DFT results

EAM (force field) predicts that D022 titanium trialuminide (-2% axial strain in the [110] direction) (remark: doubtful: it relaxed to a cell whose proportions differ from the given one's by over 8%) has a strain energy of 3.463 meV per atom and a uniaxial stress σ (positive in tension) of -3.458 GPa.

In the lab, unstrained AlAs (F-43m) shows a volume of 22.67 Å³/atom (diffraction). GFN1-xTB (tight binding) predicts that cubic aluminium arsenide (+3% axial strain in the [001] direction) has a cell volume per atom of 21.9 Å³ per atom.

DFT (PBEsol) predicts that ZrMoN₂ (space group P6̄m2, hexagonal) has a minimum optical phonon frequency ω_min at the Γ point (imaginary modes negative) of 135.9 cm⁻¹, a ρph(300 K) along c of 96.21 μΩ cm and an electron mean free path at 300 K of 1.965 nm.

When CaZn2As2 (P-3m1) is measured, the volume is 21.03 Å³/atom (diffraction). DFT-LDA predicts that CaZn₂As₂ (space group P3̄m1, trigonal) has a cell volume per atom of 19.7 Å³ per atom.

GW (G0W0 from PBE) gives antifluorite Li2Te (space group Fm-3m) a computed lowest direct bandgap of 4.605 eV.

rSCAN predicts that AlBNP (space group P3m1, trigonal) (+1% axial strain in the [112̄0] direction) has a reciprocal of the direction-averaged inverse hole effective mass of 0.374 m0.

PET-MAD-S 1.6 (machine-learned potential) predicts that MgZn₂O₃ (space group I4̄m2, tetragonal) (+1.5% axial strain in the [001] direction) has a cell volume per atom of 11.8 Å³ per atom.

In experiments on ZnTe (F-43m) at ambient pressure, the hole mass is 0.68 m_e. GLLB-SC gives ZnTe (zinc telluride) (space group F4̄3m, cubic) (at a pressure of 0.5 GPa) a reciprocal of the direction-averaged inverse hole effective mass of 0.214 m0.

GLLB-SC predicts that PbF2 (space group Fm-3m) (remark: doubtful) has a reciprocal of the direction-averaged inverse hole effective mass of 6.088 m0.

PET-OMAD-S (machine-learned potential) predicts that Cd2ZnS3 (space group Imm2) has a bulk modulus B of 65 GPa.

DFT (r2SCAN) predicts that Ta₂VN₃ (space group P6̄, hexagonal) has a Hill-averaged shear modulus GH of 180.5 GPa, a Hill-averaged Young's modulus of 450.7 GPa, a stiffness matrix element C11 of 527.4 GPa, a stiffness matrix element C12 of 218.7 GPa, a stiffness matrix element C13 of 134.2 GPa and a stiffness matrix element C33 of 660.4 GPa.

Experiment gives CoTe (P63/mmc) a formation enthalpy of -37.6 kJ/mol (NiAs type, 298 K). DFT (PBEsol) gives CoTe (cobalt monotelluride) (space group P6₃/mmc, hexagonal) (remark: doubtful) a ΔHf of -0.11 eV/atom.

Stillinger-Weber (force field) predicts that Zn₂SSe (space group P3m1, trigonal) ((0001) biaxial strain, ε = -0.8%) (remark: without LO-TO splitting) has a highest Γ-point phonon frequency of 449 cm⁻¹.

PBE+D3(BJ) predicts that Cu3Au-type NaPb₃ (remark: doubtful) has an avg. Fermi velocity vF of 6.073 10⁵ m/s.

GLLB-SC gives AlBN2 (space group P3m1) an average electron effective mass of 0.49 m0.

DFT (PBEsol) gives AlInSe₂ (space group I4/mcm, tetragonal) a minimum optical phonon frequency ω_min at the Γ point (imaginary modes negative) of -107.8 cm⁻¹.